First-principles data

rev-vdW-DF2 run on WOSe (space group P-6m2), -1.5% uniaxial strain parallel to [0001] finished: lowest optical phonon at the zone centre (negative if imaginary) = 18.58 cm⁻¹
vdW-DF-cx run on WMoS2Te2, sheet finished: energy of formation = -0.4 eV per atom
SevenNet-0 (machine-learned potential) run on GeSi3O8 (space group Fmm2) finished: volume = 19 Å³ per atom
PBE run on NiFe3YC (space group P6/mmm) finished: volume = 12 Å³ per atom
GFN1-xTB (tight binding) run on Ag2BrI (space group C2/m), strained +2.4% in shear between [010] and [100] (remark: doubtful) finished: hole mass (harmonic mean over directions) = 0.489 m_e
PBE run on GaBiO4 (space group P3121), +3% biaxial strain in the (0001) plane finished: strain normal to the (0001) plane = -1.355 %
PBEsol run on ScBN2 (space group P4/mmm) finished: elastic constant C13 = 140.2 GPa, elastic constant C33 = 371.2 GPa, elastic constant C44 = 113.8 GPa
r2SCAN run on BiInAg (space group Imm2) finished: calculated band gap = 0.0 eV
PBEsol run on GaN (gallium nitride) (space group P6_3/mmc) finished: volume = 10 Å³ per atom [lab value: GaN (P63mc): volume 11.52 Å³/atom (diffraction)]
PBEsol run on Si6C5Ge (space group Cm), -1.6% uniaxial strain parallel to [001] finished: lattice constant a = 14.25 Å, lattice constant b = 3.125 Å, lattice constant c = 6.386 Å, density = 3.608 g/cm³, mean distance to the nearest neighbour = 1.919 Å, shortest distance from C to its first shell of neighbours = 1.867 Å
PBEsol run on CdZnSe2 (space group P3m1) (remark: doubtful) finished: mean electronic relative permittivity = 8.007, long-wavelength refractive index (mean over directions) = 2.830
LDA run on ZnB4Ge (space group Pmmm), keeping the ZnB4Sn lattice finished: density of states within about 0.2 eV of the Fermi level = 0.245 states/eV per atom
r2SCAN run on Sn2Si2CGe3 (space group Pm) finished: density of states within about 0.2 eV of the Fermi level = 0.024 states/eV per atom
LDA run on Cd2Mg2Se3Te (space group P3m1), (0001)-plane biaxial strain: +3.6% finished: calculated band gap = 0.7 eV
PET-OMat-S (machine-learned potential) run on VTiS4, 2D form finished: energy of formation = -1.1 eV per atom
PBE run on SrTaTe3 (space group P63/mmc) finished: density of states within about 0.2 eV of the Fermi level = 0.431 states/eV per atom
GW (G0W0@PBE) run on zincblende gallium phosphide, (001)-plane biaxial strain: -2% finished: calculated band gap = 2.0 eV [lab value: unstrained GaP (F-43m): band gap 2.24 eV (300 K)]
PBE run on WGeSi (space group I4mm) finished: density of states within about 0.2 eV of the Fermi level = 0.177 states/eV per atom, mean Fermi velocity = 4.725 10⁵ m/s, shear modulus (Hill average) = 154.9 GPa, Young's modulus (Hill average) = 366.8 GPa, elastic constant C11 = 357.8 GPa, elastic constant C12 = 122.3 GPa
HSE06@PBE run on Sb2S3 (antimony trisulfide), 2D form, uniaxially strained by -0.8% along a shortest lattice vector finished: calculated smallest direct gap = 1.461 eV
GFN1-xTB (tight binding) run on ZrS2 (zirconium disulfide), 2D form, strained +1% along both in-plane axes finished: lowest optical phonon at the zone centre (negative if imaginary) = 155.6 cm⁻¹
PBEsol run on GaSc2N3 (space group P-3m1), -0.8% uniaxial strain parallel to [11-20] finished: lattice constant a = 3.129 Å, lattice constant c = 7.513 Å, density = 5.287 g/cm³, mean distance to the nearest neighbour = 2.174 Å, shortest distance from N to its first shell of neighbours = 2.142 Å, longest distance from N to its first shell of neighbours = 2.233 Å
LDA run on CoFeCrSi (space group F-43m), external pressure of 10 GPa finished: density of states within about 0.2 eV of the Fermi level = 0.981 states/eV per atom, mean Fermi velocity = 1.614 10⁵ m/s, spin polarisation near the Fermi level = -39.33 %, largest spin moment on one atom = 1.583 μB
PBE+D3 run on xanthoconite (silver thioarsenite), -2% uniaxial strain parallel to [001] finished: mean electron mass = 1.09 electron masses
r2SCAN run on Cs2Se (cesium selenide) (space group P6_3/mmc), external pressure of 0.5 GPa finished: volume = 41 Å³ per atom
PBEsol run on Zn3Pd (space group P-6m2) finished: elastic constant C13 = 89.17 GPa, elastic constant C33 = 194.1 GPa, elastic constant C44 = 46.23 GPa, Poisson's ratio (Hill average) = 0.347, longitudinal speed of sound in a polycrystal = 4.317 km/s, transverse speed of sound in a polycrystal = 2.087 km/s
PET-OMat-S (machine-learned potential) run on Sn2CuAu (space group P-6m2) finished: lowest optical phonon at the zone centre (negative if imaginary) = 42.92 cm⁻¹
PBEsol run on perovskite lutetium chromite (remark: not the ground state) finished: lowest optical phonon at the zone centre (negative if imaginary) = 71.45 cm⁻¹
PBE+D3(BJ) run on GaAlP2 (space group P3m1), at 1.5 GPa (remark: without LO-TO splitting) finished: top optical phonon = 455 cm⁻¹
vdW-DF-cx run on TaZrGe2 (space group R-3m) finished: calculated band gap = 0.0 eV
r2SCAN run on Mo2WN3 (space group Cmc2_1), external pressure of 7.5 GPa finished: density of states within about 0.4 eV of the Fermi level = 0.436 states/eV per atom
rSCAN run on Ru3LaSi2 (space group P6/mmm) finished: calculated band gap = 0.0 eV [lab value: Ru3LaSi2 (phase not stated): band gap 0 eV (a metal, no gap)]
rev-vdW-DF2 run on GeSi3C4 (space group Pmm2), external pressure of 1 GPa finished: density of states within about 0.2 eV of the Fermi level = 0.185 states/eV per atom